Simulation summary

1. L12 HfAl3 (Pm-3m): PBEsol formation energy -0.4 eV/atom [experimental value: HfAl3 (I4/mmm): formation enthalpy -148 kJ/mol, or -0.384 eV per atom (give or take 0.021, at 300 K, by direct drop calorimetry)]
2. AlInCu2O4 (R-3m): SevenNet-0 (machine-learned potential) formation energy -1.5 eV/atom
3. rock salt BiY: PBE formation energy -0.9 eV/atom [experimental value: formation enthalpy -44 kcal/mol, or -0.954 eV/atom (NaCl type)]
4. ordered GaAs0.6Sb0.4 (R3m): PBE formation energy -0.2 eV/atom
5. HfSiC2 (P63mc): PBE formation energy -0.1 eV/atom
6. IrCoW (Imma): rVV10 (remark: doubtful: it includes the strain energy of another functional's geometry) formation energy 0.1 eV/atom
7. ordered Hf1.5Zr1.5N4 (R-3m): PBEsol formation energy -1.7 eV/atom
8. SnGeS2Se2 (Pm), sheet, 1 layer: rev-vdW-DF2 formation energy -0.2 eV/atom